In experiments on undoped MgSiN2 (wurtzite-type superstructure, orthorhombic, Pna21), the band gap is 5.6 eV (powder, X-ray absorption and emission spectroscopy). Calculations on a substitutional vanadium impurity at the silicon site in orthorhombic magnesium silicon nitride (1/8 substitution) with HISS (remark: doubtful) yield a calculated largest E_g near the Fermi energy of 3.996 eV.
As measured, undoped V2O5 (orthorhombic, Pmmn) has an optical gap of 2.2 eV (single crystal, optical absorption edge). Calculations on a substitutional magnesium impurity at the vanadium site (Mg_V) in alpha-vanadia (with 25% magnesium) with DSH (remark: doubtful: the cells may differ in a second way, such as a distortion that only some of them made, so their differences needn't come from the stated change) yield a calculated largest E_g near the Fermi energy of 3.482 eV, a calculated gap between the highest occupied and lowest unoccupied levels of 3.482 eV, a net spin magnetic moment per cell of 1 Bohr magnetons and a maximum spin magnetic moment on a single atom of 0.442 Bohr magnetons.